DFT results

Q: What does HISS give for monoclinic ordered BeHg<sub>0.5</sub>Zn<sub>0.5</sub>Se<sub>2</sub> [Cm, no. 8] (+1.8% shear strain between [100] and [010])?
A: The theoretical smallest direct gap is 2.450 eV.

Q: What does DFT-HSE06 give for orthorhombic ordered In<sub>0.8</sub>Al<sub>0.2</sub>P<sub>0.8</sub>As<sub>0.2</sub> [Imm2, no. 44]?
A: The theoretical smallest direct gap is 1.542 eV.

Task: estimate the SCAN0 result for tetragonal NaCuHgSnSe<sub>4</sub> [I-4, no. 82] (+2.4% biaxial strain in the (110) plane).
Answer: theoretical smallest direct gap 1.314 eV

Q: What does DFT-HSE06 give for Ba4SeTe3 [Pmmm] (-2.4% biaxial strain in the (001) plane)?
A: The theoretical smallest direct gap is 2.231 eV.

Task: estimate the DFT-HSE06 result for monoclinic MgAgGaSe<sub>3</sub> [Cm, no. 8].
Answer: theoretical smallest direct gap 1.332 eV

Q: What does RS-DDH give for orthorhombic ScBa<sub>2</sub>TaO<sub>6</sub> [Amm2, no. 38] (on the lattice of ScPb2TaO6)?
A: The theoretical smallest direct gap is 3.545 eV.
In the lab, unstrained ScBa2TaO6 (Fm-3m) shows a band gap of 4.66 eV (powder, diffuse reflectance).

Q: What does DFT-HSE06 give for tetragonal In<sub>2</sub>GeTe [I-42d, no. 122] (+1.6% biaxial strain in the (001) plane)?
A: The theoretical smallest direct gap is 0.324 eV.

Task: estimate the B3LYP result for tetragonal MgSnO<sub>2</sub> [I4mm, no. 107] (+0.5% biaxial strain in the (100) plane).
Answer: theoretical smallest direct gap 3.568 eV

Q: What does DFT-PBEsol give for cubic WO<sub>3</sub> [Pm-3m, no. 221] (+3.6% biaxial strain in the (111) plane, other dimensions held)?
A: The theoretical smallest direct gap is 1.390 eV.
Measurements on unstrained WO3 (P21/c) find a smallest direct gap of 3.5 eV (direct optical gap, photoelectrochemical).

Q: What does DFT-PBEsol give for SrSc2S4 [I422] (on the lattice of SrAl2S4)?
A: The theoretical smallest direct gap is 1.184 eV.

Task: estimate the DFT-HSE06 result for hexagonal NaCaCO<sub>3</sub>F [P-6m2, no. 187].
Answer: theoretical smallest direct gap 5.641 eV

Task: estimate the TPSSh result for triclinic ordered Y<sub>2</sub>Se<sub>2.5</sub>S<sub>0.5</sub> [P-1, no. 2].
Answer: theoretical smallest direct gap 2.093 eV